First-principles data

Q: What does MACE-MPA-0+D3(BJ) (machine-learned potential) give for MgSc2Se2S2 (C2, #5)?
A: The volume is 26 Å³/atom.

Task: estimate the MACE-MPA-0 (machine-learned potential) result for Hg3SnSeTe3 (R3m, #160).
Answer: volume 29 Å³/atom

Task: estimate the optB88-vdW result for PdNiSn2 (P2_1/m, #11) (at 6 GPa).
Answer: volume 18 Å³/atom

Task: estimate the PET-OMat-S (machine-learned potential) result for GaAl4As4Sb (I-4m2, #119).
Answer: volume 25 Å³/atom

Task: estimate the HSE06+D3 result for C3ClN (P2_1/m, #11) (at 4.5 GPa).
Answer: volume 14 Å³/atom

Task: estimate the r2SCAN result for Nb2Co2SiGe (P-4m2) (+1.2% uniaxial strain along [001]).
Answer: volume 15 Å³/atom

Q: What does SCAN+rVV10 give for Mg2AlBiO6 (R3, #146)?
A: The volume is 10 Å³/atom.

Q: What does PBEsol give for Cd4GeSiO8 (P2/m, #10)?
A: The volume is 11 Å³/atom.

Q: What does r2SCAN give for Ni2Ge3Si (Aem2) (at 1.5 GPa)?
A: The volume is 14 Å³/atom.

Q: What does r2SCAN give for Mg2Pd2TeSeO12 (C2, #5)?
A: The volume is 11 Å³/atom.

Task: estimate the PBEsol result for Mn2Pt2Ni3 (Cmmm, #65).
Answer: volume 12 Å³/atom

Q: What does r²SCAN+D3(BJ) give for ZrTiSnS6 (R3, #146) (-1% biaxial strain in the (0001) plane)?
A: The volume is 21 Å³/atom.

Task: estimate the AM05 result for KScRu2O6 (P4/mmm) (at 6 GPa).
Answer: volume 11 Å³/atom

Q: What does SevenNet-l3i5 (machine-learned potential) give for C14 TaCo2 (P6_3/mmc, #194) (+3% uniaxial strain along [11-20])?
A: The volume is 13 Å³/atom.
In the lab, unstrained TaCo2 (Fd-3m) shows a volume of 12.59 Å³/atom (diffraction).

Q: What does HSE06 give for RbVN2 (Fd-3m, #227)?
A: The volume is 17 Å³/atom.

Task: estimate the PET-OMat-S (machine-learned potential) result for Ti3Ru (Fm-3m, #225) (at 7.5 GPa).
Answer: volume 15 Å³/atom

Q: What does PBEsol give for YIrIn (C2/m)?
A: The volume is 22 Å³/atom.

Task: estimate the HSE06 result for Sr2LuIn3O8 (R-3m, #166).
Answer: volume 15 Å³/atom

Q: What does rev-vdW-DF2 give for YInSe3 (R3m)?
A: The volume is 29 Å³/atom.

Task: estimate the HISS result for Ag2NiGeSe4 (I-4, #82) (spins alternating (001) planes).
Answer: volume 24 Å³/atom

Q: What does HSEsol give for CoCu3Al6 (P3m1, #156)?
A: The volume is 14 Å³/atom.

Q: What does PBEsol give for Li3VS3Te (R3m, #160) (remark: doubtful)?
A: The volume is 27 Å³/atom.

Task: estimate the PET-OMat-S (machine-learned potential) result for ordered Ga0.2Al0.8N (I-4, #82) (+2% uniaxial strain along [110]).
Answer: volume 11 Å³/atom

Task: estimate the PET-OMat-S (machine-learned potential) result for Ga2Sb2Te5Se (P1, #1).
Answer: volume 35 Å³/atom

Q: What does HSE06 give for Pb4SnS3Se2 (I4/mmm, #139)?
A: The volume is 27 Å³/atom.

Q: What does SevenNet-0 (machine-learned potential) give for Fe3CoNi12 (P4/mmm)?
A: The volume is 11 Å³/atom.

Task: estimate the r2SCAN result for ordered W0.5Mo0.5O3 (P4/mmm, #123).
Answer: volume 14 Å³/atom

Task: estimate the r2SCAN result for CuSn2As3 (Cc).
Answer: volume 26 Å³/atom

Q: What does rigid-ion Morse (force field) give for rutile SnO2 (P4_2/mnm, #136)?
A: The volume is 12 Å³/atom.
In the lab, it shows a volume of 11.97 Å³/atom (diffraction).

Q: What does r2SCAN give for Sc2Bi2TeSe (P4mm, #99)?
A: The volume is 26 Å³/atom.

Task: estimate the PBEsol result for ordered ZnS0.5Se0.5 (R3m, #160) (at 3 GPa).
Answer: volume 20 Å³/atom

Task: estimate the SevenNet-0 (machine-learned potential) result for Co5Ni3Fe2 (Amm2, #38).
Answer: volume 11 Å³/atom